Computed values

monoclinic K<sub>2</sub>AgF<sub>6</sub> in C2/m, no. 12 by r2SCAN → net magnetic moment 0.00 μB per atom
tetragonal TlO in P4mm, no. 99 by rev-vdW-DF2 → density 8.81 g/cm³
CsAlSiS4 in I-4 by a fit to the RPA's screening (on r2SCAN's bands) → inverse range of the screening 1.20 Å⁻¹
RbTaS3 in P63/mmc, #194 by HSEsol → volume 25.4 Å³ per atom
half-Heusler LiAlSi by PBE → volume 17.4 Å³ per atom [observed: volume 17.38 Å³/atom (diffraction)]
orthorhombic MnCr<sub>2</sub>WO<sub>8</sub> in Immm, no. 71 by r2SCAN+U → formation energy -2.15 eV per atom
tetragonal Pd<sub>5</sub>GeP in P4/mmm, no. 123 by r2SCAN → density 10.13 g/cm³, cohesive energy 4.42 eV/atom, states at Fermi level 0.41 per eV per atom
hexagonal ordered TlW<sub>3</sub>Te<sub>1.5</sub>S<sub>1.5</sub> in P-62m, no. 189 by r2SCAN → net magnetic moment 0.00 μB per atom
monoclinic Cs<sub>2</sub>K<sub>2</sub>P<sub>2</sub>O<sub>7</sub> in Cm, no. 8 by r2SCAN → formation energy -2.37 eV per atom
chalcopyrite AgAlSe2 in I-42d by an optimally tuned hybrid (PBE-based) → tuned share of exact exchange at short range 35.6 %, spread of the Wannier function that it's tuned on 2.39 Å²
hexagonal Y<sub>2</sub>ScH<sub>3</sub>Te<sub>3</sub> in P6<sub>3</sub>/mmc, no. 194 by G0W0 from r2SCAN → least direct gap by G0W0 from r2SCAN 2.29 eV, excess of the least direct gap over the band gap by G0W0 from r2SCAN 0.00 eV
hexagonal Ti<sub>4</sub>Ga<sub>3</sub> in P6/mmm, no. 191 by r2SCAN → volume 15.6 Å³ per atom
YbOCl in Pmmn by r2SCAN+rVV10 → formation energy -3.07 eV per atom [observed: YbOCl (R-3m): formation enthalpy -962.1 kJ/mol (powder, average of published experimental values)]
γ-Fe<sub>2</sub>SiO<sub>4</sub>, element: Fe by r2SCAN → range of the isomer shifts of ⁵⁷Fe's sites 0.00 mm/s, quadrupole splitting of ⁵⁷Fe 2.60 mm/s
tetragonal YMg<sub>2</sub>Si<sub>2</sub> in P4/mmm, no. 123 by r2SCAN → formation energy -0.43 eV per atom
tetragonal K<sub>2</sub>Yb<sub>2</sub>Sb<sub>2</sub>F in I4/mmm, no. 139 by r2SCAN → calculated band gap 0.00 eV
chalcopyrite ZnSiAs2 in I-42d by the RPA on the volume (on PBEsol's orbitals) → volume by the RPA 21.73 Å³ per atom
hexagonal PaNiSi in P6<sub>3</sub>/mmc, no. 194 by r2SCAN → net magnetic moment 0.24 μB per atom
BaNi4Si4 in I4/m by r2SCAN → volume 15.2 Å³ per atom
Be9AlC5 in R-3m by r2SCAN → formation energy -0.26 eV per atom
tetragonal Ca<sub>9</sub>Ag<sub>4</sub>Si<sub>5</sub> in P4/mmm, no. 123 by r2SCAN → density 3.09 g/cm³, energy above competing phases 164 meV/atom, cohesive energy 3.29 eV/atom, states at Fermi level 0.37 per eV per atom
orthorhombic LiCo<sub>2</sub>Se<sub>2</sub> in Cmcm, no. 63 by r2SCAN → volume 17.9 Å³ per atom
Na5InO4 in Pmmn by DD-r2SCANH with spin-orbit coupling → excess of the least direct gap over the band gap by DD-r2SCANH 0.00 eV
triclinic MnCrF<sub>6</sub> in P-1, no. 2 by r2SCAN → largest atomic moment 3.32 μB, magnetisation 0.00 T, lead of parallel spins over the best other order -6.9 meV per magnetic atom